Calculated properties

PBEsol run on MgZnAs2O7 (No. 12), ordered, space group C2, 67% unlike pairs (remark: doubtful: the cells may differ in a second way, such as a distortion that only some of them made, so their differences needn't come from the stated change) finished: average volume per atom = 12 Å³ per atom
rev-vdW-DF2 run on ordered MoSe0.25Te1.75 (No. 156), +1% (0001) biaxial strain finished: average volume per atom = 25 Å³ per atom
LDA run on Ni2In-type dicobalt germanide finished: average volume per atom = 11 Å³ per atom
r2SCAN run on PbZnS2 (No. 115) finished: average volume per atom = 26 Å³ per atom
PBE run on In2NP (No. 156) finished: average volume per atom = 21 Å³ per atom
r²SCAN+rVV10 run on Cd2Hg2S3Se (No. 160) finished: average volume per atom = 26 Å³ per atom
PBEsol run on tetragonal perovskite barium titanate, under uniaxial strain of -1% in the [100] direction finished: average volume per atom = 13 Å³ per atom; vs expt.: unstrained BaTiO3 (P4mm): volume = 12.86 Å³/atom (diffraction)
PBE run on ordered Ba0.5Ca0.5Si2 (No. 164) finished: average volume per atom = 23 Å³ per atom
MACE-MPA-0 (machine-learned potential) run on Ga3P2N (No. 36), under uniaxial strain of +0.8% in the [001] direction finished: average volume per atom = 17 Å³ per atom
r2SCAN run on InAl3P2As2 (No. 25), under uniaxial strain of +0.8% in the [100] direction finished: average volume per atom = 23 Å³ per atom
r2SCAN run on VMoGeSi3 (Amm2), at 3 GPa finished: average volume per atom = 13 Å³ per atom
Stillinger-Weber (force field) run on ordered CdS0.5Se0.5 (No. 156), ordered, space group P3m1, 12% unlike pairs finished: average volume per atom = 26 Å³ per atom
PET-MAD-S 1.6 (machine-learned potential) run on NbNi3 (Pmmn), -3% biaxial strain in the (001) plane finished: average volume per atom = 12 Å³ per atom; vs expt.: unstrained NbNi3 (Pmmn): volume = 12.44 Å³/atom (diffraction)
PBE+D3(BJ) run on O1-NiO2 (P-3m1), -1.5% biaxial strain in the (0001) plane finished: average volume per atom = 10 Å³ per atom
PBEsol run on BaSrZr2O6 (No. 160), +0.75% (0001) biaxial strain finished: average volume per atom = 15 Å³ per atom
PET-MAD-S 1.6 (machine-learned potential) run on ZrWGe4 (No. 3), +1% (001) biaxial strain finished: average volume per atom = 17 Å³ per atom
r2SCAN run on ordered Ga0.5Al0.5As (No. 164) finished: average volume per atom = 19 Å³ per atom
PBEsol run on La3Pb (No. 221) finished: average volume per atom = 31 Å³ per atom
vdW-DF-C09 run on PbSi3 (No. 156) finished: average volume per atom = 25 Å³ per atom
PBEsol run on rock-salt potassium fluoride, under 5 GPa pressure finished: average volume per atom = 17 Å³ per atom; vs expt.: KF (Fm-3m) at ambient pressure: volume = 19.11 Å³/atom (diffraction)
PBEsol run on MgSiCSe (No. 160) finished: average volume per atom = 18 Å³ per atom
PET-OMAD-S (machine-learned potential) run on Y5Pb3 (No. 193) finished: average volume per atom = 28 Å³ per atom
optB88-vdW run on Ni3B (trinickel boride) (No. 62) finished: average volume per atom = 9 Å³ per atom; vs expt.: volume = 9.48 Å³/atom (293 K, diffraction)
MACE-MPA-0 (machine-learned potential) run on Sr2TiSnO6 (No. 38) finished: average volume per atom = 13 Å³ per atom
PBEsol run on ordered AlAs0.5Sb0.5 (No. 156), -2% (0001) biaxial strain finished: average volume per atom = 25 Å³ per atom
MACE-MPA-0 (machine-learned potential) run on TaNbN (No. 156) finished: average volume per atom = 13 Å³ per atom
PBEsol run on CoZnSiO4 (No. 74), +2% (100) biaxial strain finished: average volume per atom = 10 Å³ per atom
LDA run on FeNiB2 (No. 38), under uniaxial strain of +2.4% in the [010] direction finished: average volume per atom = 8 Å³ per atom
LDA run on Cr2As (P4/nmm) finished: average volume per atom = 12 Å³ per atom; vs expt.: volume = 13.64 Å³/atom (diffraction)
PBE+D3(BJ) run on Ge4S5Se3 (P3m1) finished: average volume per atom = 20 Å³ per atom
r²SCAN+D3(BJ) run on defect stannite zinc thiogallate finished: average volume per atom = 20 Å³ per atom
SevenNet-l3i5+D3(BJ) (machine-learned potential) run on Al2B4N5P (No. 156), under 6 GPa pressure finished: average volume per atom = 9 Å³ per atom